{"compound": "B3ON2H", "space_group": "Cm, no. 8", "method": "DFT-HSE06", "calculated band gap [eV]": 5.85}
{"compound": "barium zirconate", "space_group": "Pm-3m, no. 221", "method": "r2SCANh", "calculated band gap [eV]": 4.59, "measured": "BaZrO3 (cubic perovskite, Pm-3m): band gap = 4.8 eV (powder, UV-visible spectroscopy)"}